In the lab, unstrained CdSe (P63mc) shows a volume of 28.05 Å³/atom (diffraction). With r²SCAN, we obtain for zinc-blende CdSe (F-43m) (+3% biaxial strain in the (111) plane) a volume of 29.9 Å³/atom.
Calculations on Ta2NiAl3 (R-3m) with HSE yield a density of states within about 0.2 eV of the Fermi level of 0.341 states/eV per atom, a shear modulus (Hill average) of 131.8 GPa, a Young's modulus (Hill average) of 318.5 GPa, an elastic constant C11 of 345.5 GPa, an elastic constant C12 of 82.41 GPa and an elastic constant C13 of 100.2 GPa.
With HSE, we obtain for chromium tetraboride (CrB$_{4}$) (Immm) (biaxial ε$_{∥}$ = +1.6%, (001) plane) (remark: without LO-TO splitting) a highest zone-center phonon of 985 cm-1.
In the lab, ZrCu2In (Fm-3m) shows a volume of 16.15 Å³/atom (diffraction). Calculations on ZrCu2In (Fm-3m) with TPSS yield a volume of 16.2 Å³/atom.
Calculations on NbRhAl$_{2}$ (P4/mmm) with GGA-PBEsol yield a formation energy of -0.69 eV/atom.
Calculations on La$_{3}$MoO$_{6}$ (R$\bar{3}$) with r²SCAN (remark: not the ground state) yield an electron effective mass of 1.76 m_e.
With GGA-PBEsol, we obtain for YAuSi (P$\bar{6}$m2) a bulk modulus of 95 GPa.
Calculations on Mg2Al2S2Se3 (P-3m1) (-1.5% uniaxial strain along [1-100]) with HSE06+D3 yield a mean transverse strain of 0.367 %.
Calculations on Ti$_{2}$SnGeO$_{8}$ (Cmmm) with PET-OMAD-S (machine-learned potential) yield a bulk modulus of 207 GPa.
With r²SCAN, we obtain for Ti$_{4}$Co$_{3}$Cu (Pmmm) (+1.5% shear deformation between [100] and [010]) (remark: doubtful) a magnetic moment of 0.22 μB/atom.
With GGA-PBEsol, we obtain for hcp hafnium (biaxial ε$_{∥}$ = -1%, (10$\bar{1}$0) plane) a density of states within about 0.2 eV of the Fermi level of 0.804 states/eV per atom, a mean Fermi velocity of 3.925 10⁵ m/s, a Drude plasma energy (mean over directions) of 4.280 eV, a resistivity times mean free path, ρλ (mean over directions) of 13.62 10⁻¹⁶ Ω m², an energy relative to the unstrained cell of 3.287 meV/atom and a mean in-plane stress, positive in tension of -2.320 GPa.
Calculations on AuScO$_{2}$ (R$\bar{3}$m) with r²SCAN yield a static dielectric constant of 13.6.
Calculations on A15 trichromium silicide (biaxial ε$_{∥}$ = -1.2%, (001) plane) with PET-OMat-S (machine-learned potential) yield a lowest optical phonon at the zone centre (negative if imaginary) of 213.2 cm⁻¹.
Calculations on Heusler TiCo2Al (Fm-3m) with PBEsol+DMFT yield a largest lasting moment of a d shell in the paramagnet of 0.340 μB, a largest instantaneous moment of a d shell of 1.582 μB and a mass enhancement of the quasiparticles of 1.634.
With DFT-LDA, we obtain for Ge2Bi2Te3Se3 (Cm) a bulk modulus of 27 GPa.
With HSE, we obtain for A15 Mo$_{3}$Sn (biaxial ε$_{∥}$ = +1.6%, (110) plane) a computed band gap of 0.00 eV.
With GGA-PBEsol, we obtain for Na$_{2}$YBiTe$_{3}$Se (Pm) (biaxial ε$_{∥}$ = +1%, (010) plane) a lowest optical phonon at the zone centre (negative if imaginary) of 41.43 cm⁻¹, a mean electronic relative permittivity of 9.475 and a long-wavelength refractive index (mean over directions) of 3.078.
With GGA-PBEsol, we obtain for BaCaCu$_{4}$In$_{2}$ (Pmm2) a volume of 20.7 Å³/atom.
With GGA-PBEsol, we obtain for BaSrAg$_{2}$S$_{2}$Se (Cm) an electron effective mass of 0.24 m_e.
Calculations on TiWS$_{2}$Te$_{2}$ (P$\bar{6}$m2) with rVV10 yield a lowest optical phonon at the zone centre (negative if imaginary) of 30.00 cm⁻¹.
Calculations on Mg$_{2}$CdZnSe$_{4}$ (Amm2) with PET-MAD-S 1.6 (machine-learned potential) yield a formation energy of -1.13 eV/atom.
Experimentally, BaSe3 (P-421m) at ambient pressure has a smallest direct gap of 1.7 eV (powder, optical absorption edge). Calculations on barium triselenide (BaSe$_{3}$) (P$\bar{4}$2$_{1}$m) (1 GPa) with ωB97X yield a computed smallest direct gap of 6.732 eV.
With WC, we obtain for Na$_{2}$PH (I4mm) a computed smallest direct gap of 1.329 eV.
As measured, MnAl (τ, P4/mmm) has an ordered moment of 1.94 μB (for Mn). Calculations on τ-MnAl (P4/mmm) with r²SCAN yield a density of states within about 0.2 eV of the Fermi level of 0.514 states/eV per atom, a mean Fermi velocity of 5.230 10⁵ m/s, a spin polarisation near the Fermi level of -45.60 % and a largest spin moment on one atom of 2.836 μB.
With DFT-LDA, we obtain for SrCuIn$_{2}$Sn (I4mm) (cell parameters taken from SrAgIn$_{2}$Sn) a density of states within about 0.2 eV of the Fermi level of 0.230 states/eV per atom.
With GGA-PBEsol, we obtain for BeHg3S2Se2 (Fmm2) (+2% biaxial strain in the (001) plane, other dimensions held) an energy relative to the unstrained cell of 7.414 meV/atom and a mean in-plane stress, positive in tension of 2.418 GPa.
With rVV10, we obtain for Pt$_{4}$TeS$_{3}$Se$_{4}$ (Cm) a formation energy of -0.38 eV/atom.
Experimentally, AuAl2 (Fm-3m) has a volume of 18.00 Å³/atom (diffraction). Calculations on fluorite-type purple gold with SOGGA yield a volume of 17.9 Å³/atom.
Calculations on Ba$_{4}$GeP (P4/mmm) with HISS (remark: without LO-TO splitting) yield a highest zone-center phonon of 190 cm-1.
With MN15-L, we obtain for LiSrZnF$_{6}$ (P312) (biaxial ε$_{∥}$ = -0.75%, (0001) plane) a density of states within about 0.2 eV of the Fermi level of 1.000 states/eV per atom.
Calculations on Ta$_{2}$Ti$_{2}$C$_{3}$ (R3m) with HSE yield a formation energy of -0.80 eV/atom.
With PET-MAD-S 1.6 (machine-learned potential), we obtain for ZnAuAgGeTe4 (#82) (in the AgAuCdGeTe4 lattice) a lowest optical phonon at the zone centre (negative if imaginary) of 21.42 cm⁻¹.